{"formula": "SnCuO2", "sg": "P4mm", "case": "2D form, 1-layer-thick film", "xc": "PBE+D3(BJ)", "remark": "doubtful", "density of electronic states g(E) within roughly 0.2 eV on either side of the Fermi level [states/eV per atom]": 0.243}
{"formula": "HgZnSeTe", "sg": "P3m1", "case": "(11-20) surface, 4.3 Å film", "xc": "r2SCAN+D4", "electron affinity [eV]": 3.38}
{"formula": "Ge2PBr", "sg": "Pmn21", "case": "sheet, 1 layer", "xc": "rev-vdW-DF2", "electron affinity [eV]": 4.49}
{"formula": "Ti2Pt2GeSi", "sg": "P-4m2", "case": "under -0.75% of biaxial strain in the (001) plane", "xc": "DFT (PBEsol)", "unit-cell parameter a [Å]": 4.124, "cell parameter along the c axis [Å]": 5.941}
{"formula": "NbN", "sg": "I41md", "case": "(110) surface, 7.1 Å film", "xc": "HSE06@PBE", "calculated energy band gap [eV]": 0.41, "expt.": "bulk NbN (Fm-3m): band gap 0 eV (a metal, no gap)"}
{"formula": "shcherbinaite (vanadium pentoxide)", "case": "(010) surface, thickness t = 17.5 Å", "xc": "DFT (PBEsol)", "γ_surf [J m-2]": 0.70}
{"formula": "Al2GaInO6", "sg": "Cm", "case": "point defect In_Al^0 (site 1 of 2), simulation box of 30 atoms", "xc": "HSE06@PBE", "calculated largest spacing between adjacent energy levels near the Fermi level [eV]": 4.393, "calculated HOMO-LUMO gap [eV]": 4.393}
{"formula": "Al3InN4", "sg": "P3m1", "case": "point defect Si_Al (site 1 of 3), 1-in-12 replacement", "xc": "hybrid DFT (HSE06)", "remark": "doubtful", "net spin magnetic moment per cell [μB]": 0.500, "maximum spin magnetic moment on a single atom [μB]": 0.061}
{"formula": "CoAgAs2", "sg": "P-3m1", "xc": "SevenNet-l3i5 (machine-learned potential)", "remark": "without LO-TO splitting", "highest optical phonon frequency at Γ [cm-1]": 243}
{"formula": "Mg2CaP2O8", "sg": "R3m", "xc": "DFT (PBE)", "m_e* [m₀]": 0.43}
{"formula": "TaB", "sg": "Fm-3m", "case": "(001) surface, 4.6 Å film", "xc": "DFT (PBEsol)", "WF [eV]": 4.67, "expt.": "TaB (Cmcm): work function 2.9 eV"}
{"formula": "Ge2Si", "sg": "Imma", "case": "point defect Li_i^0, in the germanium-rich limit, using a cell of 30 atoms", "xc": "DFT (PBE)", "remark": "doubtful: it includes the strain energy of another functional's geometry", "defect formation energy [eV]": 0.34}
{"formula": "CaCo2P2", "sg": "I4/mmm", "case": "(100) surface, 3.8 Å film", "xc": "DFT-LDA", "net spin moment [μB/atom]": 0.00}
{"formula": "Ni3PtGe2Si2", "sg": "Amm2", "xc": "DFT (PBEsol)", "density of electronic states g(E) within roughly 0.4 eV on either side of the Fermi level [states/eV per atom]": 0.305}
{"formula": "AlGaSeS2", "sg": "Cm", "xc": "PET-OMAD-S (machine-learned potential)", "polycrystalline transverse sound velocity [km s⁻¹]": 2.791, "θ_D^el [K]": 343.3}
{"formula": "Sn2Co3Mo3Si2", "sg": "Pm", "xc": "r2SCAN+rVV10", "density of electronic states g(E) within roughly 0.4 eV on either side of the Fermi level [states/eV per atom]": 0.850}